Computed values

HfNb₂Mn [Immm, #71]
functional: DFT-PBEsol
electronic density of states near the Fermi level (within about 0.2 eV): 0.807 states/eV per atom
mean magnitude of the group velocity on the Fermi surface: 4.028 10⁵ m/s
modulus of rigidity (Hill average): 60.50 GPa
Young's modulus E in the Hill approximation: 163.1 GPa
νH: 0.348
polycrystalline longitudinal elastic wave velocity vl: 4.951 km/s

W2B [I4/mcm], +1.5% biaxial strain in the (110) plane
functional: DFT-r2SCAN
lattice parameter a: 5.573 Å
cell length c: 4.828 Å
ρ_calc: 16.77 g cm⁻³
mean nearest-neighbour (NN) spacing: 2.389 Å
shortest B–neighbor distance in the first coordination shell: 2.377 Å
d_max from B to its first coordination shell: 2.414 Å
measured: unstrained W2B (I4/mcm): a = 5.568, c = 4.744 Å (powder, X-ray diffraction), density 17.09 g/cm³

ordered Ta₂.₅Nb₀.₅Si₂ [P4/m, #83]
functional: DFT-PBEsol
bulk elastic modulus: 220 GPa

TiIrGe [F-43m]
functional: LAK
E_form: -0.8 eV/atom

V₄CrNi [P4/mmm, #123]
functional: HSEsol
lowest optical-branch frequency at the BZ center (negative for an imaginary mode): 83.95 cm^-1

Pt₃ZnGa₂ [P4/mmm, #123]
functional: DFT-r2SCAN
remark: without LO-TO splitting
ω_max(Γ): 196 cm^-1

LuRhH₆ [R3̄m, #166]
functional: DFT-HSE06
theoretical minimum direct band gap: 2.911 eV

MgC₂ (magnesium acetylide) [P4₂/mnm, #136], -0.5% biaxial strain in the (001) plane
functional: DFT-r2SCAN
theoretical bandgap: 2.9 eV